Calculations on ordered W₀.₁₂₅Mo₀.₈₇₅N in P2/m with PBE yield a D(E) averaged from about 0.4 eV below to about 0.4 eV above EF of 0.480 states/eV per atom. Calculations on GaInO₃ in C2/m with PBE yield a computed bandgap of 1.48 eV. Experimentally, it has a band gap of 3.3 eV (β-Ga2O3 type, approximate). With B3LYP, we obtain for tetragonal BaTiO3 in P4mm (+1.5% biaxial strain in the (100) plane) a computed Eg (direct) of 3.971 eV. In experiments on unstrained BaTiO3 (tetragonal, P4mm), the smallest direct gap is 3.05 eV (single crystal, 298 K, from k^2 extrapolation, optical absorption edge). With PBEsol, we obtain for double perovskite barium iron molybdate (under 6 GPa pressure) a total magnetic moment per atom of 0.40 μB per atom. Experiment gives Ba2FeMoO6 (Fm-3m) at ambient pressure a saturation moment per atom of 0.36 μB (powder, SQUID magnetometry). Calculations on MoNbS₂Se₂ in P6̄m2 (+1.5% biaxial strain parallel to (0001)) with PBE+D3(BJ) yield a unit-cell edge length a of 3.342 Å, a lattice constant c of 12.14 Å, a theoretical density of 5.811 g/cc, a mean distance to the closest neighbouring atom of 2.506 Å, a minimum distance from S to its nearest neighbors of 2.474 Å and a longest S–neighbour distance in the first coordination sphere of 2.474 Å. Calculations on Ta6AlSnC4 in P-6m2 with PET-OMAD-S (machine-learned potential) yield an elastic stiffness coefficient c44 of 102.2 GPa, a Poisson's ratio (Voigt–Reuss–Hill average) of 0.306, a vL (polycrystal) of 4.992 km s⁻¹, a transverse sound velocity vt of the polycrystalline aggregate of 2.639 km s⁻¹ and a θD from elastic constants of 369.3 K. Calculations on Zn₄CuMn₃ in Im3̄m (-3% biaxial strain parallel to (111)) with PBE (remark: doubtful) yield a lattice strain perpendicular to the (111) planes of 0.985 %. Calculations on β-ZnNi in Pm3̄m (under uniaxial strain of -2.4% in the [001] direction) with r²SCAN yield a lowest Γ-point phonon frequency excluding acoustic modes (imaginary reported as negative) of 243.8 cm⁻¹. Calculations on Pd₆ZnBBi in P6̄ with r²SCAN yield an atomic volume of 15.1 Å3/atom. Calculations on TaFe₂Ag₃O₆ in C2/m with PBE+U yield a highest spin magnetic moment among all atomic sites of 3.720 μB. Calculations on CuPt-ordered Ga₀.₅Al₀.₅As in R3m (+1.2% biaxial strain parallel to (0001)) with SCAN yield a computed Eg (direct) of 0.953 eV. With vdW-DF, we obtain for HfSnO4 in Cmmm (+1% uniaxial strain along [001]) a strain energy of 1.204 meV per atom and a uniaxial stress (tension positive) of 2.971 GPa. With rev-vdW-DF2, we obtain for RbLiPb2Cl6 in P4/mmm (at 3 GPa) a computed Eg (direct) of 2.038 eV. With PBEsol, we obtain for WTiO₅ in Pmn2₁ (-0.5% biaxial strain parallel to (001)) a longest O–neighbour distance in the first coordination sphere of 1.997 Å and a lattice strain perpendicular to the (001) planes of 0.405 %. With PBE, we obtain for ordered Zn₀.₅Hg₀.₅S in P3m1 (at the lattice parameters of CdHgS₂) an elastic stiffness coefficient c44 of 18.75 GPa, a Poisson's ratio (Voigt–Reuss–Hill average) of 0.236, a vL (polycrystal) of 3.297 km s⁻¹, a transverse sound velocity vt of the polycrystalline aggregate of 1.938 km s⁻¹ and a θD from elastic constants of 214.4 K. Calculations on ordered GaSe₀.₂₅S₀.₇₅ in P3m1 (-0.8% biaxial strain parallel to (0001)) with PBE+D3(BJ) yield a lowest Γ-point phonon frequency excluding acoustic modes (imaginary reported as negative) of 19.32 cm⁻¹, a mean clamped-ion dielectric constant of 6.843 and a long-wavelength refractive index n∞ averaged over polarisation directions of 2.616.